With BLYP, we obtain for Cd$_{5}$S$_{2}$Se$_{2}$Te [C2/m] an electronic DOS in a window of about ±0.2 eV centered on the Fermi energy of 0.131 states/eV per atom.

With DFT-r2SCAN, we obtain for CuLu$_{3}$SiSe$_{7}$ [P6$_{3}$] a hole effective mass (harmonic mean over directions) of 0.675 m_0.

With MACE-MPA-0 (machine-learned potential), we obtain for Ag [Im-3m] (+2.4% uniaxial strain along [001]) an E(ε) − E(0) of -0.304 meV per atom and a σ$_{uniaxial}$ (tensile > 0) of -0.265 GPa.

Calculations on Ta$_{2}$CuO$_{6}$ [Cmmm] with SevenNet-l3i5 (machine-learned potential) yield a min. optical phonon freq. at Γ (imag. as negative) of 41.81 cm-1.

With DFT (LDA), we obtain for In$_{6}$P$_{3}$AsSb$_{2}$ [P3m1] a formation energy of -0.12 eV/atom.

With DFT-PBEsol, we obtain for BiSnHg [I4mm] (remark: without LO-TO splitting) an ω$_{max}$(Γ) of 88 cm-1.

Calculations on C8H26Ga2N4 [P-1] with HSE06+D3 yield a calculated electronic band gap of 4.79 eV.

With DFT-PBEsol, we obtain for ScCs$_{2}$Cl$_{5}$ [P4/mmm] (remark: without LO-TO splitting) an ω$_{max}$(Γ) of 311 cm-1.

Calculations on C$_{4}$O$_{2}$Se$_{4}$ [P2$_{1}$/c] with r²SCAN+D3(BJ) yield a calculated minimum vertical band gap of 2.738 eV.

With rev-vdW-DF2, we obtain for P2O5 [P63/mmc] a volume of 14.4 Å^3/atom. In experiments on P2O5 (Pnma), the volume is 11.69 Å³/atom (diffraction).

Calculations on C$_{5}$H$_{8}$BrIN$_{2}$OTe [P$\bar{1}$] with HLE16 (remark: doubtful) yield a hole effective mass (harmonic mean over directions) of 4.551 m_0.

Calculations on Co$_{3}$U [R$\bar{3}$m] with DFT (LDA) yield a volume of 12.3 Å^3/atom.

With DFT-r2SCAN, we obtain for CuCrS2 [P63/mmc] a hole effective mass (harmonic mean over directions) of 0.995 m_0 and a highest spin magnetic moment among all atomic sites of 2.812 μ_B. Experimentally, CuCrS2 (R3m) has an ordered moment of 2.37 μB (for Cr, by neutron diffraction).

With DFT-HSE06, we obtain for Sr4MgZn3Ge4 [C2/m] (remark: doubtful: it includes the strain energy of another functional's geometry) a configurational energy (Imm2 ordering taken as zero) of -0.001 meV per atom.

Calculations on Ba$_{2}$Ca$_{2}$Zn$_{2}$AsPBi$_{2}$ [Cm] with DFT-PBEsol yield a volume of 28.5 Å^3/atom.

Calculations on TiWNiAl5 [P2] with DFT-r2SCAN yield a cell parameter a of 4.862 Å, a cell length b of 5.301 Å, a unit-cell parameter c of 4.982 Å, a mass per unit volume of 6.079 g cm⁻³, a nearest-neighbor distance averaged over all atoms of 2.625 Å and an interaxial angle β in the conventional cell of 115.2 deg.

Calculations on GaInP$_{2}$ [P3m1] (+1.5% (0001) biaxial strain) with GFN1-xTB (tight binding) yield an E(ε) − E(0) of 4.483 meV per atom and an average in-plane stress (tensile positive) of 1.953 GPa.

Calculations on Nb$_{3}$C [Cmcm] with DFT-PBEsol yield a volume of 14.0 Å^3/atom.

Calculations on UGe$_{2}$ [Cmmm] (+4.5% (100) biaxial strain) with PBEsol+SOC yield an electronic DOS in a window of about ±0.2 eV centered on the Fermi energy of 1.770 states/eV per atom, a highest spin magnetic moment among all atomic sites of 1.487 μ_B and a highest atom-resolved orbital moment m$_{L}$ in absolute value of 1.752 μ_B. Experimentally, unstrained UGe2 (orthorhombic, Cmmm) has an ordered moment of 1.5 μB (single crystal, for U).

Calculations on P8SeS5 [C2/m] with r²SCAN+D3(BJ) yield a mass per unit volume of 3.044 g cm⁻³, a nearest-neighbor distance averaged over all atoms of 2.299 Å, a cell parameter a of 26.52 Å, a cell length b of 3.374 Å, a unit-cell parameter c of 5.949 Å and an interaxial angle β in the conventional cell of 93.08 deg.

Calculations on Mo$_{2}$WTaSe$_{8}$ [P$\bar{6}$m2] (-1.5% (0001) biaxial strain) with r²SCAN+rVV10 yield an ε$_{zz}$ (z normal to the (0001) plane) of 0.638 %.

Calculations on Sn$_{2}$Mn$_{2}$La [I4/mmm] with PET-OMat-S (machine-learned potential) yield a Hill shear modulus of 23.79 GPa, an aggregate Young's modulus Y (VRH) of 62.10 GPa, a Hill-averaged Poisson ratio of 0.305, a longitudinal acoustic velocity (polycrystalline average) of 3.515 km s⁻¹, a polycrystalline transverse sound velocity of 1.861 km s⁻¹ and a θ$_{D}$ from elastic constants of 216.2 K.

With PBEsol+DMFT, we obtain for C$_{10}$H$_{8}$Br$_{2}$F$_{2}$Sb$_{2}$Ni [P$\bar{1}$] (lattice fixed to that of C$_{10}$H$_{8}$Br$_{2}$F$_{2}$Sb$_{2}$Pt) a max. long-lived d moment (PM state) of 1.057 μ_B and a largest equal-time local magnetic moment of any d shell of 1.318 μ_B.

Calculations on TiZr$_{3}$Se$_{8}$ [Cmmm] (+1.5% strain applied along the [010] axis) with SOGGA yield an E(ε) − E(0) of 2.363 meV per atom and a σ$_{uniaxial}$ (tensile > 0) of 2.058 GPa.

With DFT-HSE06, we obtain for VMg$_{2}$Sb$_{3}$ [Cmc2$_{1}$] (lattice fixed to that of Mg$_{2}$PSb$_{3}$) a magnetization M of 0.38 μB per atom.

Calculations on Zr$_{2}$HfS$_{3}$Te$_{3}$ [Cm] with r²SCAN+D3(BJ) yield a cell parameter a of 19.71 Å, a cell length b of 3.786 Å, a unit-cell parameter c of 6.531 Å, a mass per unit volume of 5.750 g cm⁻³, a nearest-neighbor distance averaged over all atoms of 2.645 Å and an interaxial angle β in the conventional cell of 95.55 deg.

Calculations on Ni2Mo3O8 [P63mc] (+2% biaxial strain in the (0001) plane, other dimensions held) with PBEsol+DMFT (remark: doubtful: a label or description may not fit the structure that was computed) yield a max. long-lived d moment (PM state) of 1.886 μ_B and a largest equal-time local magnetic moment of any d shell of 1.930 μ_B.

With HSE12s+SOC, we obtain for Co$_{2}$Hf$_{2}$SiGe$_{3}$ [Amm2] an electronic DOS in a window of about ±0.2 eV centered on the Fermi energy of 0.319 states/eV per atom.

With DFT-r2SCAN, we obtain for ZnPb$_{2}$NSb [P2$_{1}$/m] a calculated electronic band gap of 0.00 eV.

Calculations on AlGaInSb$_{3}$ [P3m1] with DFT-PBEsol yield an elastic constant C$_{44}$ of 22.78 GPa, a Hill-averaged Poisson ratio of 0.278, an empirically estimated Vickers hardness of 3.817 GPa, a longitudinal acoustic velocity (polycrystalline average) of 3.983 km s⁻¹, a polycrystalline transverse sound velocity of 2.209 km s⁻¹ and a θ$_{D}$ from elastic constants of 233.7 K.

With SevenNet-0 (machine-learned potential), we obtain for SrAgAsS4 [I-4] a volume of 29.1 Å^3/atom.

Calculations on Al$_{2}$Zn$_{4}$Y$_{3}$ [C2/m] with DFT-PBEsol yield a formation energy of -0.46 eV/atom.